crystal; symmetry; case; theory; volume per atom [Å³ per atom]; expt.
zincblende boron phosphide; F-43m; -; PBE; 11.7; volume = 11.68 Å³/atom (diffraction)
Hg3S2Se; Cm; -; PBEsol; 26.5; -
In3AsSb2; Imm2; at 4 GPa; PET-OMat-S (machine-learned potential); 31.4; -
Fe2CoNi5; P4/mmm; -; EAM (force field); 11.1; -
Ta3NbC4; R-3m; -1.5% biaxial strain in the (0001) plane; PET-MAD-S 1.6 (machine-learned potential); 11.0; -
Co2AgPd; P-6m2; under uniaxial strain of +0.8% in the [1-100] direction; MACE-MPA-0 (machine-learned potential); 14.1; -
potassium bismuth sulfide; Cmmm; P2/m chemical order, 67% hetero-pairs; revPBE; 27.7; KBiS2 (R-3m): volume = 27.18 Å³/atom (293 K, diffraction)
Sc2Te3; R-3m; -; LDA; 28.0; Sc2Te3 (Fddd): volume = 29.41 Å³/atom (298 K, diffraction)